{"compound": "rhombohedral ordered Hg0.5Cd0.5S0.5Se0.5", "space_group": "#160", "method": "r2SCAN meta-GGA", "remark": "doubtful: two programs disagree under PBEsol", "lattice thermal conductivity along the c axis at 300 K [W/(m K)]": 1.230}
{"compound": "rhombohedral Be3 Cd5 S8", "space_group": "#160", "method": "r2SCAN meta-GGA", "remark": "doubtful", "lattice thermal conductivity along the c axis at 300 K [W/(m K)]": 2.502}
{"compound": "tetragonal Ag1 As2 Ga3 Se2", "space_group": "#115", "method": "r2SCAN meta-GGA", "remark": "doubtful", "lattice thermal conductivity along the c axis at 300 K [W/(m K)]": 1.100}
{"compound": "rhombohedral ordered Mg0.25Hg0.25Zn0.5Se", "space_group": "#160", "method": "DFT (PBEsol)", "remark": "doubtful", "lattice thermal conductivity along the c axis at 300 K [W/(m K)]": 0.471}
{"compound": "tetragonal As5 In6 P1", "space_group": "#115", "method": "DFT (PBEsol)", "remark": "doubtful: two programs disagree under PBEsol", "lattice thermal conductivity along the c axis at 300 K [W/(m K)]": 16.23}
{"compound": "rhombohedral ordered In0.4Ga0.6P0.6As0.4", "space_group": "#160", "method": "r2SCAN meta-GGA", "remark": "doubtful: two programs disagree under PBEsol", "lattice thermal conductivity along the c axis at 300 K [W/(m K)]": 13.36, "mean lattice thermal conductivity at 300 K with a single isotope of each element [W/(m K)]": 20.01}
{"compound": "tetragonal As1 Lu2 O2 Sb1 Zn2", "space_group": "#99", "method": "r2SCAN meta-GGA", "remark": "doubtful", "lattice thermal conductivity along the c axis at 300 K [W/(m K)]": 1.419}
{"compound": "TiSiC2", "space_group": "P-4m2", "system": "at 10 GPa", "method": "DFT (PBEsol)", "remark": "doubtful: two programs disagree under PBEsol", "lattice thermal conductivity along the c axis at 300 K [W/(m K)]": 34.83}
{"compound": "hexagonal C1 N2 O2 Y2", "space_group": "#194", "method": "r2SCAN meta-GGA", "remark": "doubtful: two programs disagree under PBEsol", "lattice thermal conductivity along the c axis at 300 K [W/(m K)]": 4.616}
{"compound": "rhombohedral Al2 B2 Ga1 N5", "space_group": "#160", "system": "(0001) in-plane biaxial strain of -2.25%", "method": "r2SCAN meta-GGA", "remark": "doubtful", "lattice thermal conductivity along the c axis at 300 K [W/(m K)]": 17.57}
{"compound": "3R-WS2", "space_group": "R3m", "system": "-1.2% uniaxial strain along [1-100]", "method": "r2SCAN+D3(BJ)", "remark": "doubtful: the differences between the cells may be largely numerical noise or rounding", "lattice thermal conductivity along the c axis at 300 K [W/(m K)]": 3.172, "measured": "unstrained WS2 (P63/mmc): thermal conductivity 2.9 W/(m K) (along c, 295 K, frequency-domain thermoreflectance)"}
{"compound": "tetragonal Al1 In1 S4 Zn1", "space_group": "#82", "method": "r2SCAN meta-GGA", "remark": "doubtful", "lattice thermal conductivity along the c axis at 300 K [W/(m K)]": 10.87}
{"compound": "rhombohedral ordered SnGe1.5Si0.5N4", "space_group": "#160", "method": "r2SCAN meta-GGA", "remark": "doubtful: two programs disagree under PBEsol", "lattice thermal conductivity along the c axis at 300 K [W/(m K)]": 14.12}
{"compound": "tetragonal ordered Mg0.5Zn0.5O", "space_group": "#129", "system": "under 4.5 GPa pressure", "method": "r2SCAN meta-GGA", "remark": "doubtful: two programs disagree under PBEsol", "lattice thermal conductivity along the c axis at 300 K [W/(m K)]": 15.02}
{"compound": "tetragonal As1 Ba1 F1 Mg1", "space_group": "#129", "method": "DFT (PBEsol)", "remark": "doubtful", "lattice thermal conductivity along the c axis at 300 K [W/(m K)]": 2.566}
{"compound": "rhombohedral B1 La1 N2", "space_group": "#166", "method": "r2SCAN meta-GGA", "remark": "doubtful: two programs disagree under PBEsol", "lattice thermal conductivity along the c axis at 300 K [W/(m K)]": 19.25}
{"compound": "Zn2SeS", "space_group": "P-4m2", "system": "1 + 1 superlattice", "method": "r2SCAN meta-GGA", "remark": "doubtful: two programs disagree under PBEsol", "lattice thermal conductivity along the c axis at 300 K [W/(m K)]": 17.00}
{"compound": "NiAs-type baria", "space_group": "#194", "method": "DFT (PBEsol)", "remark": "doubtful: two programs disagree under PBEsol", "lattice thermal conductivity along the c axis at 300 K [W/(m K)]": 4.821, "measured": "BaO (Fm-3m): thermal conductivity 3 W/(m K) (300 K, experimental value quoted from Landolt-Börnstein)"}
{"compound": "tetragonal Cd3 N4 W1", "space_group": "#121", "method": "DFT (PBEsol)", "remark": "doubtful: two programs disagree under PBEsol", "lattice thermal conductivity along the c axis at 300 K [W/(m K)]": 11.57}
{"compound": "trigonal ordered Mg0.25Zn0.75Se0.5Te0.5", "space_group": "#156", "method": "r2SCAN meta-GGA", "remark": "doubtful", "lattice thermal conductivity along the c axis at 300 K [W/(m K)]": 6.602}
{"compound": "trigonal ordered Cd0.25Hg0.25Zn0.5Se", "space_group": "#156", "method": "DFT (PBEsol)", "remark": "doubtful", "lattice thermal conductivity along the c axis at 300 K [W/(m K)]": 0.976}
{"compound": "trigonal Ge1 Si2", "space_group": "#164", "system": "under 2 GPa pressure", "method": "r2SCAN meta-GGA", "remark": "doubtful: two programs disagree under PBEsol", "lattice thermal conductivity along the c axis at 300 K [W/(m K)]": 70.33}
{"compound": "1T-hafnium(IV) selenide", "space_group": "#164", "method": "rev-vdW-DF2", "remark": "doubtful: two programs disagree under rev-vdW-DF2", "lattice thermal conductivity along the c axis at 300 K [W/(m K)]": 2.465}
{"compound": "LaBi2O4Br", "space_group": "P4/mmm", "method": "r2SCAN meta-GGA", "remark": "doubtful", "lattice thermal conductivity along the c axis at 300 K [W/(m K)]": 1.085}